When CrSb (P63/mmc) is measured, the formation enthalpy is -6 kJ/mol (give or take 0.028, at 298 K, by direct synthesis calorimetry). According to DFT (PBEsol), CrSb in No. 63 has a formation energy of 0.1 eV/atom.